DFT results

Calculations on Mg₃V₂Se₈ (R3̄m, #166) with HSE yield a calculated bandgap of 0.8 eV. Calculations on RhAu₈ (I4/mmm, #139) (+3% uniaxial strain along [001]) with PET-OMat-S (machine-learned potential) yield an energy difference ΔE with respect to the unstrained lattice of 1.355 meV/atom and a uniaxial tensile stress (negative in compression) of 0.968 GPa. With GGA-PBEsol, we obtain for BaPbHf₂O₆ (Pmm2, #25) an electron band mass of 0.95 m0. With N12, we obtain for Sr₂Pt₄AgSb₃ (P4̄m2, #115) a volume of 22 Å^3/atom. Calculations on Ag₂InGaS₄ (I4̄2m, #121) with SCAN (remark: doubtful: it includes the strain energy of another functional's geometry) yield a formation enthalpy of -0.6 eV atom⁻¹. With HSE06+D3, we obtain for SiHBr₃ (P6₃, #173) (at 8 GPa) a unit-cell edge length a of 6.621 angstrom, a c of 5.471 angstrom, a D_calc of 4.298 g cm⁻³, a mean nearest-neighbour (NN) spacing of 1.882 angstrom, a shortest Si nearest-neighbour distance of 1.450 angstrom and a maximum first-shell bond length around silicon of 1.450 angstrom. Calculations on Chevrel-phase Mo₃Te₄ (-0.8% biaxial strain in the (11-20) plane) with HSE yield a calculated bandgap of 0.0 eV. As measured, unstrained Mo3Te4 (hR15, R-3) has a band gap of 0 eV (a metal, no gap). With GGA-PBEsol, we obtain for Al₆AsP₅ (Cm, #8) (+1% uniaxial strain along [001]) a reciprocal of the direction-averaged inverse hole effective mass of 0.336 m0, an energy difference ΔE with respect to the unstrained lattice of 0.752 meV/atom and a uniaxial tensile stress (negative in compression) of 1.196 GPa. Calculations on Ta₄InC₂As (P6̄m2, #187) with HSE yield a volume of 15 Å^3/atom. With GGA-PBEsol, we obtain for La₅As₄Bi (I4/mmm, #139) an elastic stiffness constant C33 of 161.9 GPa, an elastic stiffness constant C44 of 24.98 GPa, a νH of 0.257, a polycrystalline longitudinal sound velocity of 4.194 km/s, a transverse wave speed cT in a polycrystalline solid of 2.398 km/s and a Debye characteristic temperature from elastic data of 255.7 K. Calculations on BaSrGa₂ (P2₁/m, #11) with GGA-PBEsol yield a volume of 36 Å^3/atom. Calculations on Ti₃VC₃N (R3m, #160) with WC yield a DOS near EF (about ±0.2 eV) of 0.342 states/eV per atom. With r²SCAN, we obtain for MgTi3Fe4 (R-3m) (remark: doubtful) a DOS near EF (about ±0.2 eV) of 0.653 states/eV per atom, a spin polarization P close to the Fermi level of -13.69 %, an isotropic shear modulus μ (Hill approximation) of 61.12 GPa, a Young's modulus E in the Hill approximation of 153.4 GPa, an elastic stiffness constant C11 of 194.0 GPa and an elastic stiffness constant C12 of 70.59 GPa. With PET-MAD-S 1.6 (machine-learned potential), we obtain for SrPtZnAs₂ (I4̄m2, #119) a lowest zone-centre optic mode frequency (negative when imaginary) of 31.50 cm-1. Calculations on CO₂ (Pbcn, #60) with HSE06+D3 (remark: doubtful: two programs disagree under rVV10) yield a volume of 15 Å^3/atom. When CO2 (Pa-3) is measured, the volume is 14.82 Å³/atom (150 K, diffraction). Calculations on Li₃NbO₄ (C2/m, #12) with r²SCAN yield a volume of 9 Å^3/atom. In the lab, it shows a volume of 9.48 Å³/atom (300 K, diffraction). With GFN1-xTB (tight binding), we obtain for 1T-NbSe2 (P-3m1) (+2.4% uniaxial strain along [1-100], other dimensions held) a calculated bandgap of 0.0 eV. In the lab, unstrained NbSe2 (P63/mmc) shows a band gap of 0 eV (a metal, no gap). With MACE-MPA-0 (machine-learned potential), we obtain for LiMgPtPb (F4̄3m, #216) (remark: without LO-TO splitting) a highest-frequency Γ mode without LO–TO splitting of 293 cm-1. With HSE, we obtain for W3MoO12 (I4mm) (remark: doubtful) an extinction coefficient k at 589 nm of 0.014. Calculations on Ga₆N₂P₃As (P3m1, #156) with MN15 yield a calculated direct gap Eg,dir of 1.296 eV. With PET-MAD-S 1.6 (machine-learned potential), we obtain for Y₄PtGa₃ (Imm2, #44) (at 1.5 GPa) a volume of 23 Å^3/atom. With r²SCAN, we obtain for Mn₄Ir₂Co (R3̄m, #166) a magnetic moment of 2.3 μ_B/atom. Calculations on AlB2-type TiB₂ (+3.38% shear strain between [1-100] and [11-20]) with GGA-PBEsol yield a DOS near EF (about ±0.2 eV) of 0.127 states/eV per atom, an energy difference ΔE with respect to the unstrained lattice of 9.046 meV/atom and a shear stress component of 10.23 GPa. Calculations on CsLiOsO₄ (I4̄, #82) with r²SCAN (remark: doubtful) yield a reciprocal of the direction-averaged inverse hole effective mass of 8.309 m0.